DFT results

## hexagonal TaReS$_2$Te$_2$ [P$\bar{6}$m2]
PBE+D3(BJ) results
energy of formation: -0.27 eV/atom

## AgLiCl2 [R-3m]
DFT-PBE results
mean electron mass: 0.39 m_e

## BaO6BrCl [Cc], +2.4% biaxial strain in the (010) plane
DFT-PBEsol results
volume: 17.9 Å³/atom

## cubic SrF$_2$ [Fm$\bar{3}$m]
PET-OMat-S (machine-learned potential) results
volume: 16.8 Å³/atom
measured: volume 16.26 Å³/atom (diffraction)

## 15R-ZnS [R3m]
PET-MAD-S 1.6 (machine-learned potential) results
volume: 19.6 Å³/atom
measured: volume 19.85 Å³/atom (15-layer polytype, diffraction)

## monoclinic Sn$_2$SiGe$_3$ [Cm]
PET-OMAD-S (machine-learned potential) results
elastic Debye temperature: 265.0 K

## orthorhombic MoSnS$_4$ [Cmmm], at 2 GPa
DFT-PBEsol results
volume: 20.3 Å³/atom

## zinc blende MgSe [F$\bar{4}$3m]
DFT-PBEsol results
remark: without LO-TO splitting
top optical phonon: 270 cm-1